## rhombohedral hafnium chromium carbide (HfCrC2) (R-3m, No. 166)
r²SCAN results
calculated energy band gap: 0.00 eV

## PbSrSn2O6 (P4/mmm)
GGA-PBE results
remark: doubtful
directional harmonic mean hole mass ⟨1/mh*⟩⁻¹: 1.277 m_e

## orthorhombic barium scandium tantalum oxide (Ba2ScTaO6) (Pmm2, No. 25), (010)-plane biaxial strain: -1%
GGA-PBE results
effective mass of electrons: 0.45 m_e

## monoclinic Nb2Mo2Se5Te3 (Pm, No. 6)
PBE+D3(BJ) results
minimum first-shell coordination distance d_min of Mo: 2.541 Å
distance from molybdenum to the furthest atom in its first coordination sphere: 2.722 Å

## tetragonal intermetallic LuNi4Cu5Zn2 (P4/mbm, No. 127)
GGA-PBE results
cell length a: 7.995 Å
unit cell dimension c: 4.949 Å

## trigonal Hg4S2SeTe (P3m1, No. 156), ordered P3m1 structure with 30% unlike-atom pairs
MACE-MPA-0 (machine-learned potential) results
average volume per atom: 30.6 Å3/atom

## monoclinic Hf3Nb3C2N4 (C2/m, No. 12), ordered C2/m structure with 33% unlike-atom pairs
PET-OMat-S (machine-learned potential) results
heat of formation: -1.23 eV/atom

## trigonal SnPb2Si3Ge6 (P31m, No. 157), ε_biax = -2.4% in the (0001) plane, all other strains zero
r²SCAN results
E_strain: 14.98 meV atom⁻¹
average in-plane normal stress (+ tensile, − compressive): -4.047 GPa

## rhombohedral HgGeO3 (R32, No. 155), under an applied pressure of 3 GPa
GGA-PBEsol results
average volume per atom: 11.5 Å3/atom

## monoclinic Ta2O4Se (C2/m, No. 12), under an applied pressure of 6 GPa
GGA-PBEsol results
cell length a: 8.674 Å
length of lattice vector b: 7.368 Å
unit cell dimension c: 5.634 Å
theoretical density: 5.939 g/cc
nearest-neighbor distance averaged over all atoms: 1.960 Å

## orthorhombic ordered GeS0.5Se0.5 (Amm2, No. 38), under an applied pressure of 1 GPa
rVV10 results
cell length a: 4.019 Å
length of lattice vector b: 3.992 Å
unit cell dimension c: 11.12 Å
theoretical density: 4.768 g/cc
nearest-neighbor distance averaged over all atoms: 2.477 Å
first-shell ⟨d⟩ at the Ge site: 2.715 Å

## trigonal intermetallic Al2Cu (P-3m1, No. 164)
GGA-PBEsol results
lowest Γ-point phonon frequency excluding acoustic modes (imaginary reported as negative): 161.6 cm⁻¹

## tetragonal strontium ruthenium niobium oxide (Sr2RuNbO6) (P4/mmm, No. 123)
MACE-MPA-0 (machine-learned potential) results
Voigt–Reuss–Hill shear modulus: 64.02 GPa
isotropic Young's modulus in the Voigt–Reuss–Hill (VRH) scheme: 169.2 GPa
second-order elastic constant C11: 239.9 GPa
second-order elastic constant C12: 130.4 GPa
second-order elastic constant C13: 105.7 GPa
second-order elastic constant C33: 258.5 GPa

## hexagonal sodium boride (NaB) (P63/mmc, No. 194)
r²SCAN results
theoretical density: 1.874 g/cc
nearest-neighbor distance averaged over all atoms: 2.141 Å
cell length a: 4.669 Å
unit cell dimension c: 3.173 Å
mean distance d_avg of the 3 nearest atoms from the Na site: 2.695 Å

## alpha-cristobalite SiO2 (P41212), +3.6% biaxial strain in the (001) plane
GGA-PBEsol results
E_strain: 4.653 meV atom⁻¹
average in-plane normal stress (+ tensile, − compressive): 1.729 GPa

## rhombohedral perovskite lanthanum aluminum oxide
GGA-PBEsol results
theoretical density: 6.583 g/cc
nearest-neighbor distance averaged over all atoms: 2.016 Å
cell length a: 5.353 Å
unit cell dimension c: 13.05 Å
mean distance d_avg of the 12 nearest atoms from the La site: 2.675 Å
experiment: density 6.532 g/cm³ (perovskite, from unit-cell volume), a = 3.79 Å (pseudo-cubic perovskite, single crystal, pseudo-cubic lattice parameter)

## orthorhombic ordered Si0.5Ge0.5 (Pmc21, No. 26)
MACE-MPA-0 (machine-learned potential) results
bulk modulus B0: 78 GPa

## half-Heusler ScPtSb
SevenNet-l3i5 (machine-learned potential) results
average volume per atom: 21.8 Å3/atom

## orthorhombic Cs2Ag2Br5I (Fmm2, No. 42)
GGA-PBE results
average volume per atom: 36.8 Å3/atom

## tetragonal SrMnSO2 (P4/mmm, No. 123)
DFT-LDA results
remark: not the ground state
theoretical density: 5.109 g/cc
nearest-neighbor distance averaged over all atoms: 2.155 Å
cell length a: 3.863 Å
unit cell dimension c: 4.500 Å
mean distance d_avg of the 4 nearest atoms from the Mn site: 1.932 Å

## rhombohedral bismuth ruthenium iron oxide (BiRuFe2O6) (R3, No. 146)
SevenNet-l3i5 (machine-learned potential) results
second-order elastic constant C44: 39.30 GPa

## Ga4SeS3 (P3m1), +3.6% biaxial strain in the (0001) plane
PET-OMAD-S+D3(BJ) (machine-learned potential) results
E_strain: 21.33 meV atom⁻¹
average in-plane normal stress (+ tensile, − compressive): 4.215 GPa

## SnSi5 (P3m1), on the lattice of GeSi5
PET-MAD-S 1.6 (machine-learned potential) results
second-order elastic constant C44: 38.79 GPa
VRH Poisson's ratio: 0.319
aggregate compressional wave velocity VP: 6.950 km s⁻¹
transverse acoustic velocity vT in polycrystalline form: 3.580 km s⁻¹
Debye temperature from elastic constants: 435.7 K

## orthorhombic nickel cobalt silicide (NiCo3Si8) (Cmmm, No. 65), (010)-plane biaxial strain: -0.8%
GGA-PBE results
calculated energy band gap: 0.00 eV

## monoclinic tungsten chromium boride (WCrB8) (C2/m, No. 12)
PET-OMat-S (machine-learned potential) results
Voigt–Reuss–Hill shear modulus: 217.5 GPa
isotropic Young's modulus in the Voigt–Reuss–Hill (VRH) scheme: 511.2 GPa
VRH Poisson's ratio: 0.175
aggregate compressional wave velocity VP: 9.117 km s⁻¹
transverse acoustic velocity vT in polycrystalline form: 5.722 km s⁻¹
Debye temperature from elastic constants: 935.7 K

## cubic cadmium monoxide (F-43m, No. 216), (110)-plane biaxial strain: +1%
MACE-MPA-0 (machine-learned potential) results
lowest Γ-point phonon frequency excluding acoustic modes (imaginary reported as negative): 297.7 cm⁻¹

## zirconium disulphide, 2D form, uniaxial ε = -0.75% along the shortest lattice translation
PET-OMAD-S+D3(BJ) (machine-learned potential) results
E_strain: 0.492 meV atom⁻¹
uniaxial stress as force per unit width (positive for tension): -0.563 N/m

## VSiC2 (P63mc)
PET-OMat-S (machine-learned potential) results
second-order elastic constant C44: 50.63 GPa

## monoclinic BiSb3SeTe5 (Cm, No. 8), ε_biax = -3% in the (001) plane, all other strains zero
HSE03 results
calculated energy band gap: 0.26 eV

## AlN (F-43m), +1.6% biaxial strain in the (001) plane
GGA-PBE results
remark: without LO-TO splitting
highest optical phonon frequency at Γ: 626 cm⁻¹
experiment: AlN (F-43m): highest zone-centre phonon 646 cm⁻¹ (film, infrared spectroscopic ellipsometry)

## hexagonal intermetallic ThRh2 (P63/mmc, No. 194), under an applied pressure of 1.5 GPa
PET-OMat-S (machine-learned potential) results
average volume per atom: 19.1 Å3/atom
experiment: ThRh2 (P63/mmc) at ambient pressure: volume 18.09 Å³/atom (diffraction)

## monoclinic cerium zirconium oxide (Ce3ZrO8) (C2/m, No. 12)
GGA-PBEsol results
average volume per atom: 12.5 Å3/atom